Compound & Space group & System & Theory & Result & experiment \\
\hline
In2S3 & Fddd & - & hybrid DFT (HSE06) & volume 23.1 Å3/atom & In2S3 (R-3c): volume 21.83 Å³/atom (diffraction) \\
MgZn$_{2}$S$_{3}$ & Cmc2$_{1}$ & - & TASK & calculated smallest valence-to-conduction band gap at the same k-point 4.543 eV & - \\
Hf$_{2}$ZrNi$_{4}$Sb$_{4}$ & I$\bar{4}$2m & neutral vacancy on the Ni sublattice, 33-atom supercell, referenced to the pure elements & DFT (PBEsol) & formation enthalpy 1.43 eV & - \\
PdNi$_{2}$Sn$_{4}$ & R$\bar{3}$m & neutral Sn-on-Pd antisite, cell size N$_{atoms}$ = 28 & DFT (r2SCAN) & electronic DOS in a window of about ±0.4 eV centered on the Fermi energy 0.349 states/eV per atom & - \\